| Crystal | Space group | Case | Functional | Remark | Result | experiment |
|---|---|---|---|---|---|---|
| rhombohedral Fe-Ga compound FeGa(10-10) | R-3m, No. 166 | - | DFT (r2SCAN) | - | vacuum work function 4.5 eV | - |
| Zn2BeO3 | Imm2 | - | DD-r2SCANH with spin-orbit coupling | - | calculated VBM–CBM gap 4.8 eV | - |
| triclinic niobium selenide (NbSe5) | P-1, No. 2 | without spin polarization | r2SCAN+rVV10 | - | calculated density 5.28 g/cc; cohesive energy Ec 3.86 eV/atom | - |
| trigonal bismuth tin telluride (Bi2Sn2Te5) | P-3m1, No. 164 | - | HSE06+D3 | - | volume per atom 31 A^3/atom | - |
| hexagonal magnesium tantalum tungsten nitride (Mg2Ta3WN6) | P6_3/mcm, No. 193 | - | DFT (r2SCAN) | - | formation energy from the elements -1.2 eV/atom | - |
| orthorhombic Zr2NaCl6F2 | Immm, No. 71 | - | r2SCAN+rVV10 | - | site magnetic moment (max.) 0.17 μ_B; μ_0M_s 0.00 T; E(lowest non-FM order) − E(FM) -1 meV per magnetic atom | - |
| orthorhombic MgGeN2 | Pna2_1, No. 33 | - | an optimally tuned hybrid with spin-orbit coupling | - | calculated VBM–CBM gap 4.7 eV | MgGeN2 (Pna21): band gap 4.28 eV (film, optical transmittance) |
| tetragonal La-Al compound LaAl11(100) | I4_1/amd, No. 141 | - | DFT (r2SCAN) | - | surface energy γ 0.9 J/m² | - |
| CuPt-ordered AlGaAs2 | - | - | r2SCAN, for one domain at 0 K | - | absolute value of the piezoelectric charge constant d33 along the c axis 1.3 pC/N | - |
| tetragonal BeCu2GeSe4 | I-4, No. 82 | - | the study of doping limits (r2SCAN, against HSE06's band edges) | - | EF − EV at the p-type doping limit 0.02 eV; n-type pinning energy below the CBM 0.59 eV | - |
| tetragonal mercury beryllium telluride (HgBeTe2) | I-42d, No. 122 | Bi dopant on a Te site | r2SCAN+rVV10, against HSE06's band edges | - | donor level below the CBM 1.79 eV; acceptor charge transition level referenced to the VBM 0.39 eV; depth of the defect's deepest level from the nearer band edge 0.39 eV | - |
| trigonal praseodymium rhodium iodide (PrRhI) | P-3m1, No. 164 | - | r2SCAN+D4 | 4f moments left out | net magnetization 0.0 μ_B/atom | - |